{"compound": "rhombohedral As4 Ga1 In3", "space_group": "R3m", "system": "-0.8% (0001) biaxial strain", "method": "r²SCAN", "remark": "without LO-TO splitting", "highest-frequency Γ mode without LO–TO splitting [cm⁻¹]": 255}
{"compound": "Bi2 Ge1 Te4", "system": "sheet", "method": "GGA-PBE", "E_vac − E_VBM [eV]": 5.20}
{"compound": "AuAlO2", "space_group": "R-3m", "method": "GGA-PBEsol", "remark": "doubtful", "hole effective mass mh* harmonically averaged over directions [m_0]": 0.403}
{"compound": "In2Sb2STe5", "system": "sheet, on the lattice of Bi2Sb2STe5", "method": "optB88-vdW", "remark": "doubtful", "E_vac − E_VBM [eV]": 5.82}
{"compound": "monoclinic Ge1 Si3 Zr4", "space_group": "P2/m", "system": "fixed Ti4Si3Ge cell", "method": "PW91", "calculated VBM–CBM gap [eV]": 0.00}
{"compound": "trigonal Ga1 La1 Te3", "space_group": "P3m1", "method": "LDA", "calculated direct band gap [eV]": 0.304}
{"compound": "orthorhombic Nb2 S5", "space_group": "Cmmm", "method": "LDA", "D_calc [g/cm^3]": 3.510, "mean nearest-neighbor separation [Å]": 2.359, "a [Å]": 4.831, "unit-cell parameter b [Å]": 14.41, "lattice constant c [Å]": 4.703, "shortest Nb nearest-neighbor distance [Å]": 2.326}
{"compound": "Zr2CN", "space_group": "Pmmn", "method": "revTPSS", "remark": "doubtful: it includes the strain energy of another functional's geometry", "relative energy E_rel (reference: Fmmm structure) [meV/atom]": 0.890}
{"compound": "rhombohedral silver(I) metaphosphate", "space_group": "R3m", "method": "GGA-PBEsol", "cell volume per atom [Å3/atom]": 13.7, "measured": "AgPO3 (P21/c): volume = 13.24 Å³/atom (293 K, diffraction)"}
{"compound": "MgGeI4", "system": "sheet", "method": "PET-OMat-S (machine-learned potential)", "remark": "without LO-TO splitting", "highest-frequency Γ mode without LO–TO splitting [cm⁻¹]": 231}
{"compound": "rhombohedral cadmium zirconate", "space_group": "R3c", "system": "-0.5% (10-10) biaxial strain", "method": "GGA-PBEsol", "conduction-band effective mass [m_0]": 0.41}
{"compound": "monoclinic In3 N1 P2", "space_group": "Pm", "method": "PET-OMat-S (machine-learned potential)", "heat of formation [eV/atom]": -0.05}